First-principles data

Crystal, Symmetry, Case, Method, Remark, Volume per atom [Å³/atom], measured
copper thallium oxide (CuTlO2), P63/mmc, P = 12 GPa, SevenNet-0 (machine-learned potential), -, 14, -
tin dioxide (SnO2), Fd-3m, -, DFT-PBEsol, -, 30, SnO2 (P42/mnm): volume 11.92 Å³/atom (diffraction)
δ-TiCu, -, -, PET-OMat-S (machine-learned potential), doubtful: it relaxed to a cell whose proportions differ from the given one's by over 8%, 14, volume 14.08 Å³/atom (diffraction)
CuAu-type NiPt, -, -, DFT-PBE, -, 13, -
α-germanium telluride, -, (0001) in-plane biaxial strain of +1.5%, DFT-PBE, -, 28, unstrained GeTe (Fm-3m): volume 26.81 Å³/atom (diffraction)
magnesium aluminum tin oxide (MgAl2SnO6), R32, P = 12 GPa, CHGNet 0.3.0 (machine-learned potential), -, 9, -
ordered Ge0.5Si0.5O2, Cmmm, +1.2% strain applied along the [001] axis, rigid-ion Morse (force field), -, 9, -
ordered Cd0.8Hg0.2Se, I-4, -, DFT-PBE, -, 31, -
Ag2CuAl intermetallic, Pmm2, -, DFT-PBE, -, 16, -
ordered Cd0.5Zn0.5S, P-4m2, (110) in-plane biaxial strain of +1%, Stillinger-Weber (force field), -, 22, -
lead oxalate (PbC2O4), P-1, (001) in-plane biaxial strain of +0.5%, rev-vdW-DF2, -, 13, -
AlGaP2O8, C2, -, DFT-r2SCAN, -, 14, -
In3GaO6, R3, +1.2% biaxial strain in the (0001) plane, DFT-PBE, -, 13, -
lead germanide (Pb3Ge5), P3m1, -, DFT-PBEsol, -, 28, -
perovskite-type LaRh3B, -, +2.25% strain applied along the [001] axis, DFT-PBEsol, -, 15, unstrained LaRh3B (Pm-3m): volume 15.27 Å³/atom (diffraction)
CoCu2Al intermetallic, R3m, -, EAM (force field), -, 13, -